Computed values

MACE-MPA-0 (machine-learned potential) gives Sc3ZnAl2 (P4/mmm) (+1.5% biaxial strain in the (110) plane) a mean atomic volume of 20 Å³/atom.

PET-MAD-S 1.6 (machine-learned potential) gives Ba2YAg5S6 (C2/m) (+1% biaxial strain in the (010) plane) a mean atomic volume of 24 Å³/atom.

DFT (PBEsol) gives In4PAsSb2 (Pmm2) a mean atomic volume of 31 Å³/atom.

DFT (PBEsol) gives Cu2PbTe3 (Imm2) a mean atomic volume of 29 Å³/atom.

In experiments on Ca3SnO (Pm-3m), the volume is 22.59 Å³/atom (diffraction). B1WC gives antiperovskite Ca3SnO a mean atomic volume of 22 Å³/atom.

DFT (PBEsol) gives MgZrAuPd (F-43m) a mean atomic volume of 18 Å³/atom.

DFT (LDA) gives SrZn2O3 (Immm) a mean atomic volume of 12 Å³/atom.

PET-MAD-S 1.6 (machine-learned potential) gives CdZn2SeTe2 (P3m1) a mean atomic volume of 29 Å³/atom.